A (11-20) slab of scandium oxide ScO (R-3m) (8.2 Å thick film) was studied in HISS, where its computed electronic band gap equals 0.0 eV.
Measurements on bulk Li2O (Fm-3m) find a band gap of 8.0 eV. The (110) surface of Li2O (P42/mnm) (9.1 Å film) was studied in sX-LDA, where its computed electronic band gap equals 3.3 eV.
Within DD-r2SCANH, BaGaAlS4 (P4/nbm) is found to have a computed electronic band gap of 4.6 eV.
As measured, CdSe0.6Te0.4 (hexagonal, P63mc) has a band gap of 1.55 eV (film, optical absorption). The (010) surface of Cd5Se3Te2 (R3m) (8.8 Å film) was studied in HSE06, where its computed electronic band gap equals 2.1 eV.
Within HSE06, the (010) surface of InGa4PAs4 (Imm2) (4.0 Å film) is found to have a computed electronic band gap of 2.1 eV.
the intermetallic Ca5Ag4Zn (101) surface (P4/mmm) (3.6 Å thick film) was studied in HSE06, where its computed electronic band gap equals 0.0 eV.
Within LDA, the intermetallic ZrPd2Cu (100) surface (I4/mmm) (7.9 Å thick film) is found to have a computed electronic band gap of 0.0 eV.
In experiments on bulk BiNbO4 (phase not stated), the band gap is 2.6 eV. The (001) surface of BiNbO4 (I41/a) (8.4 Å film) was studied in HSE06, where its computed electronic band gap equals 4.0 eV.
the intermetallic MgAg8Sn2 (110) surface (C2/m) (7.9 Å thick film) was studied in PBEsol, where its computed electronic band gap equals 0.0 eV.
the vanadium molybdenum silicide VMoSi4 (Cmme) was studied in AM05, where its computed electronic band gap equals 0.0 eV.
Within TM, the tin selenide Sn5Se6 (C2/m) is found to have a computed electronic band gap of 0.0 eV.
the intermetallic Ru4FeIr4 (100) surface (I4/mmm) (8.0 Å thick film) was studied in r2SCAN+rVV10, where its computed electronic band gap equals 0.0 eV.